tetragonal LaAgMg3In2 [P-4m2] was studied in PBEsol+D3(BJ), where its enthalpy of formation equals -0.24 eV per atom.

Na2AlGaSe4 [I-42m] was studied in SevenNet-l3i5 (machine-learned potential), where its volume equals 23.7 Å³/atom.

trigonal Sn7Ge3PbSi [P3m1] (external pressure of 1.5 GPa) was studied in PET-OMat-S (machine-learned potential) (remark: without LO-TO splitting), where its highest-frequency Γ mode without LO–TO splitting equals 302 cm⁻¹.

Within EAM (force field), orthorhombic AgAu2Cu5 [Cmmm] is found to have a bulk modulus B0 of 120 GPa.

cubic RuCu7 [Fm-3m] was studied in PBEsol+SOC, where its near-Fermi-level density of states (DOS, window half-width ≈ 0.2 eV) equals 0.694 states/eV per atom.

Within r2SCAN+SOC, orthorhombic RuB2 [Pmmn] ((100) in-plane biaxial strain of +0.5%) is found to have a volume of 9.0 Å³/atom. Experiment gives unstrained RuB2 (Pmmn) a volume of 8.97 Å³/atom (diffraction).

BaGa [R-3m] was studied in r²SCAN, where its frequency of the lowest Γ-point optical mode (negative values denote imaginary frequencies) equals 38.52 cm⁻¹.

rhombohedral Fe5Ni3 [R32] was studied in PET-OMat-S (machine-learned potential), where its volume equals 11.6 Å³/atom.

Within HSE06+D3(BJ), monoclinic PbHgBr2I2 [C2/m] is found to have a volume of 34.3 Å³/atom.

orthorhombic TiPd2 [Fmmm] was studied in HSE, where its calculated VBM–CBM gap equals 0.00 eV.

Within PBEsol+SOC, DyIrSi3 [I4mm] is found to have a near-Fermi-level density of states (DOS, window half-width ≈ 0.2 eV) of 1.564 states/eV per atom, a largest atomic spin magnetic moment of 4.498 Bohr magnetons and a max. abs. orbital moment on a single atom of 2.803 Bohr magnetons. Measurements on it find an ordered moment of 8.7 μB (for Dy, average moment, incommensurate modulated structure, 161Dy Mossbauer).

tetragonal InGaAlBAs4 [I-4] was studied in r²SCAN, where its mass density equals 5.054 g cm⁻³, its average distance from each atom to its closest neighbor equals 2.274 Å, its cell length a equals 5.568 Å, its lattice parameter c equals 11.07 Å and its mean distance between the As site and its first-shell neighbors equals 2.130 Å.

tetragonal MgHf2Au3 [P4/mmm] (external pressure of 10 GPa) was studied in r²SCAN (remark: without LO-TO splitting), where its highest-frequency Γ mode without LO–TO splitting equals 278 cm⁻¹.

Within PET-MAD-S 1.6 (machine-learned potential), rhombohedral NaIrSe2 [R3m] is found to have an elastic constant C44 of 12.40 GPa, a Poisson's ratio (Hill) of 0.327, a speed of sound (longitudinal, polycrystalline) of 3.537 km s⁻¹, a polycrystalline shear wave velocity of 1.795 km s⁻¹ and an elastic Debye temperature θD of 217.9 K.

trigonal GaAl2PSb2 [P3m1] ((0001) in-plane biaxial strain of +2.4%) was studied in r²SCAN, where its energy relative to the unstrained structure equals 11.58 meV per atom and its average in-plane stress (tensile positive) equals 2.839 GPa.

Sc2SbBi [P63/mmc] (at 1.5 GPa) was studied in vdW-DF-cx, where its volume equals 25.5 Å³/atom.

tetragonal PGaO2S [P4mm] was studied in SevenNet-l3i5+D3(BJ) (machine-learned potential), where its enthalpy of formation equals -0.83 eV per atom.

Within r²SCAN, NiPd [R-3m] (remark: without LO-TO splitting) is found to have a highest-frequency Γ mode without LO–TO splitting of 274 cm⁻¹.

Ba3CaFeRuO9 [P3m1] was studied in HSE, where its enthalpy of formation equals -2.11 eV per atom.

Within PET-MAD-S 1.6 (machine-learned potential), trigonal Pb2SnSSe2 [P-3m1] ((10-10) in-plane biaxial strain of +2%) (remark: without LO-TO splitting) is found to have a highest-frequency Γ mode without LO–TO splitting of 189 cm⁻¹.

Within GGA-PBEsol, tetragonal ordered GaAs0.8Sb0.2 [I-4m2] (remark: without LO-TO splitting) is found to have a highest-frequency Γ mode without LO–TO splitting of 267 cm⁻¹.

tetragonal ZnSiSb2 [I-42d] was studied in rev-vdW-DF2, where its enthalpy of formation equals 0.06 eV per atom.

cubic Sr4Po3S [Pm-3m] was studied in PET-MAD-S 1.6 (machine-learned potential), where its bulk modulus B0 equals 34 GPa.

Within PET-OMat-S (machine-learned potential), rhombohedral V3Mo2 [R-3m] (uniaxial [0001] strain of -2.25%) is found to have a frequency of the lowest Γ-point optical mode (negative values denote imaginary frequencies) of 199.1 cm⁻¹.